How well do first-principles methods describe (C2H6OS)(CHBr3) (Cc)?

Volume. Calculations give 14.25 Å³/atom with r²SCAN+rVV10. In the lab it is 15.42 Å³/atom (225 K, diffraction).